Simulation summary

With HSE12s, we obtain for Sn3Ge2C (space group I-4m2) (+2% uniaxial strain along [001], other dimensions held) a DOS within ~0.2 eV of E_F of 0.068 states/eV per atom, a total energy per atom referenced to zero strain of 3.563 meV/atom and a uniaxial stress σ (positive in tension) of 2.297 GPa.

Calculations on ordered CdPbS0.5Se1.5 (space group No. 156) with WC yield an average electron effective mass of 0.25 m_0.

Calculations on Al2ZnY3 (space group No. 123) with HSE yield an atomic volume of 23 Å^3/atom.

Calculations on BiAlTe2 (space group No. 15) with r²SCAN yield a formation enthalpy of -0.2 eV/atom.

Calculations on ordered Mg0.25Cd0.25Zn0.5Se0.5S0.5 (space group No. 5) (-0.75% biaxial strain parallel to (001)) with LDA yield a total energy per atom referenced to zero strain of 0.669 meV/atom and an average in-plane normal stress (+ tensile, − compressive) of -0.630 GPa.

Calculations on NbSi4C5 (space group I-4) with GGA-PBEsol yield a c33 of 314.7 GPa, a c44 of 131.5 GPa, a Poisson's ratio from the Hill-averaged bulk and shear moduli of 0.297, a polycrystalline longitudinal sound velocity of 9.226 km/s, a transverse sound velocity v_t of the polycrystalline aggregate of 4.960 km/s and an elastic Debye temperature θ_D of 739.8 K.

Calculations on Al3InN3Sb (space group No. 156) with rVV10 yield a lowest zone-centre optic mode frequency (negative when imaginary) of 28.17 cm-1.

With HSE, we obtain for BaTiRuAs2 (space group I-4m2) a calculated electronic band gap of 0.0 eV.

With GGA-PBEsol, we obtain for AlGa3In2P2As4 (space group No. 1) an atomic volume of 23 Å^3/atom.

With PET-OMat-S (machine-learned potential), we obtain for Pb3SnS3Se (space group No. 8) a maximum phonon frequency at Γ (simulation cell) of 206.3 cm-1.

With r²SCAN, we obtain for GeO2 (space group No. 205) (remark: without LO-TO splitting) a highest-frequency Γ mode without LO–TO splitting of 715 cm-1. Measurements on GeO2 (rutile-type, P42/mnm) find a highest zone-centre phonon of 873 cm⁻¹ (300 K, micro-Raman spectroscopy).

Calculations on Sr6AsN (space group C2/m) (-2% uniaxial strain along [100]) with GGA-PBEsol yield a DOS within ~0.2 eV of E_F of 0.835 states/eV per atom, a total energy per atom referenced to zero strain of 1.790 meV/atom and a uniaxial stress σ (positive in tension) of -0.632 GPa.

Calculations on AgSnSeF (space group P4/nmm) with N12 yield an average electron effective mass of 0.27 m_0.

With r²SCAN, we obtain for PbTe (space group P21/m) (at 1.5 GPa) an atomic volume of 34 Å^3/atom. In experiments on PbTe (Fm-3m) at ambient pressure, the volume is 33.36 Å³/atom (120 K, diffraction).

Calculations on ordered Hf0.5Ti0.5Al3 (space group No. 187) with GGA-PBEsol (remark: without LO-TO splitting) yield a highest-frequency Γ mode without LO–TO splitting of 352 cm-1.

With r2SCAN+D3(BJ), we obtain for BiSc3Se6 (space group Pm) an atomic volume of 25 Å^3/atom.

With HISS, we obtain for Mg4GeS5 (space group No. 79) an atomic volume of 18 Å^3/atom.

Calculations on Ni2ZrSi2 (space group No. 139) (uniaxial strain ε = -0.75% along [001]) with GGA-PBEsol yield an atomic volume of 13 Å^3/atom. Experiment gives unstrained Ni2ZrSi2 (I4/mmm) a volume of 13.61 Å³/atom (diffraction).

With GGA-PBEsol, we obtain for Cd2Zn2SeS3 (space group C2) a formation enthalpy of -0.7 eV/atom.

Calculations on half-Heusler NiZnSb with LDA yield an atomic volume of 16 Å^3/atom.

With rVV10, we obtain for VInSbF6 (space group P3) (+1% biaxial strain in the (0001) plane) a net magnetization of 0.3 μB/atom.

With MACE-MPA-0 (machine-learned potential), we obtain for MnBa2TeO6 (space group No. 225) (+1.5% biaxial strain parallel to (001)) (remark: not the ground state) a total energy per atom referenced to zero strain of 3.385 meV/atom and an average in-plane normal stress (+ tensile, − compressive) of 2.402 GPa.

Calculations on Al2AgLiTe3Se (space group No. 8) with BEEF-vdW yield an average electron effective mass of 0.18 m_0.

With HSE, we obtain for HfSnSi2O8 (space group No. 10) a calculated minimum direct band gap of 3.846 eV.